First-principles data

Hf₂SnS₄Se₂ (Cm, no. 8), neutral hafnium-site vacancy (site 2 of 2), supercell of 27 atoms; TASK; calculated widest gap near the Fermi level: 0.984 eV; calculated gap between filled and empty levels: 0.984 eV
ZnGaNO (Pca2₁, no. 29); HSE06; calculated widest gap near the Fermi level: 2.647 eV; calculated gap between filled and empty levels: 2.647 eV
KCNSe (P2₁/c, no. 14), rubidium at the potassium position, 1/8 substitution; PBEsol+D3(BJ); calculated widest gap near the Fermi level: 3.743 eV; calculated gap between filled and empty levels: 3.743 eV
SrAl2O4 (Ama2); HSE06; calculated widest gap near the Fermi level: 5.564 eV; calculated gap between filled and empty levels: 5.564 eV; vs experimental value: SrAl2O4 (P21): optical gap = 6.5 eV (onset of fundamental absorption in VUV spectra)
NiTeO₄ (Imma, no. 74), neutral oxygen-site vacancy (next to 1 Ni and 2 Te), supercell of 24 atoms; SCAN0 (remark: not the ground state); calculated widest gap near the Fermi level: 3.703 eV; calculated gap between filled and empty levels: 3.703 eV; net spin moment of the cell: 8 μB; largest spin moment on one atom: 1.755 μB
Sr₃Ga₂P₄ (C2/c, no. 15), mercury at the gallium position, 1/8 substitution; r2SCAN; calculated widest gap near the Fermi level: 1.344 eV; calculated gap between filled and empty levels: 0.000 eV
BS2 (P21/c); HISS+SOC; calculated widest gap near the Fermi level: 3.697 eV; calculated gap between filled and empty levels: 3.697 eV
MgZn₅Te₆ (P3m1, no. 156), arsenic at the tellurium position (site 5 of 6), 1/18 substitution; mTASK (remark: doubtful); calculated widest gap near the Fermi level: 2.523 eV